Q: What does DFT (PBEsol) give for the neutral lithium vacancy in Li4PH (C2/c, #15) (cell size N_atoms = 24) (remark: doubtful)?
A: The total magnetization of the cell is 0.500 Bohr magnetons and the maximum spin magnetic moment on a single atom is 0.081 Bohr magnetons.

Q: What does DFT (PBEsol) give for ordered Ga0.5Al0.5 (R-3m, #166)?
A: The a-axis length is 2.866 Å, the cell length c is 14.32 Å, the crystallographic density D_x is 4.731 g/cm^3, the average nearest-neighbor distance ⟨d_NN⟩ is 2.866 Å and the shortest nearest-neighbor distance is 2.866 Å.

Q: What does DFT-LDA give for a nanosheet of α-MoO3 (Pnma, #62) (number of layers: 1)?
A: The hole effective mass m_h* harmonically averaged over directions is 1.137 m₀.

Q: What does PET-OMat-S+D3(BJ) (machine-learned potential) give for a nanosheet of As2Te3 (C2/m, #12) (3-layer)?
A: The cleavage energy is 0.58 J m-2.

Task: estimate the DFT (PBE) result for a nanosheet of ordered W0.5Mo0.5O3 (Pm, #6) (2-layer).
Answer: theoretical E_g (direct) 1.665 eV

Q: What does DFT (PBEsol) give for P substituting for S in wurtzite CdS (P63mc) (1 in 18) (remark: doubtful)?
A: The total magnetization of the cell is 0.391 Bohr magnetons and the maximum spin magnetic moment on a single atom is 0.070 Bohr magnetons.

Task: estimate the PET-OMAD-S (machine-learned potential) result for a sheet of SnGeSb4Te4Se4.
Answer: alloy formation energy referenced to the corresponding SnGeSb4Te8 and SnGeSb4Se8 sheets 14.90 meV atom⁻¹

Task: estimate the RPBE+D3 result for wurtzite GaAs(10-10) surface (3.4 Å thick) (remark: doubtful: it includes the strain energy of another functional's geometry).
Answer: surface energy per unit area 0.60 J m-2
Experiment gives GaAs (F-43m) a surface energy of 0.73 J/m² (single crystal, (110) face, indentation bend fracture).

Task: estimate the PET-OMAD-S (machine-learned potential) result for L12 Cu3Au.
Answer: mean atomic volume 12.8 Å^3/atom
In the lab, it shows a volume of 13.08 Å³/atom (diffraction).

Q: What does DFT (PBEsol) give for a nanosheet of GeBiSbTe2Se2?
A: The electron affinity (EA) is 4.73 eV.

Task: estimate the DFT (PBE) result for ordered KBr0.5I0.5(110) surface (P4/mmm, #123) (5.9 Å thick).
Answer: average nearest-neighbor distance ⟨d_NN⟩ 3.434 Å, distance between the top and bottom atomic planes of the slab 3.327 Å and shortest nearest-neighbor distance 3.354 Å

Q: What does DFT (PBEsol) give for LaIrP(110) surface (I41md, #109) (5.8 Å thick)?
A: The surface energy per unit area is 1.23 J m-2.

Q: What does DFT-LDA give for the neutral hafnium vacancy (13-fold site) in ordered HfVGe0.5Si0.5 (P4mm, #99) (24-atom cell, μ_i = μ_i(pure element)) (remark: doubtful: it includes the strain energy of another functional's geometry)?
A: The defect formation enthalpy ΔH_f is 4.96 eV.

Q: What does DFT (PBE) give for ordered ZnS0.5Se0.5(11-20) surface (R3m, #160) (3.9 Å thick)?
A: The theoretical energy band gap is 3.01 eV.

Task: estimate the DFT (PBEsol) result for ordered Sn0.5Ge0.5O2 (Cmmm, #65).
Answer: a-axis length 6.450 Å, b-axis lattice constant 6.562 Å, cell length c 3.060 Å, crystallographic density D_x 6.547 g/cm^3, average nearest-neighbor distance ⟨d_NN⟩ 1.929 Å and shortest nearest-neighbor distance 1.883 Å

Q: What does revPBE give for the (100) surface of Cu3Al (Pmmn) (6.4 Å film)?
A: The work function is 4.61 eV.